Simulation summary

r2SCAN+rVV10 run on CsHf4Ge4Te4 (space group Cmmm) finished: bulk modulus B = 43 GPa
r2SCAN run on vaterite-type YBO3 (space group C2/c) finished: bulk modulus B = 176 GPa; vs observed: bulk modulus 164 GPa (monoclinic pseudo-vaterite, high-pressure powder XRD)
r2SCAN run on Ti2Ni5Pd intermetallic (space group P3m1) finished: bulk modulus B = 210 GPa
r2SCAN run on NaHf3TaC3Se2 (space group R3m) finished: bulk modulus B = 139 GPa
r2SCAN run on niobium oxide (Nb2O5) (space group P2_1/c) finished: bulk modulus B = 137 GPa
r2SCAN run on Mg11CdSb6N18 (space group P1) finished: bulk modulus B = 125 GPa
r2SCAN+rVV10 run on CaMgSeS (space group R3m) finished: bulk modulus B = 65 GPa
r2SCAN+rVV10 run on lithium zinc gallium arsenide (LiZnGaAs2) (space group P-4m2) finished: bulk modulus B = 67 GPa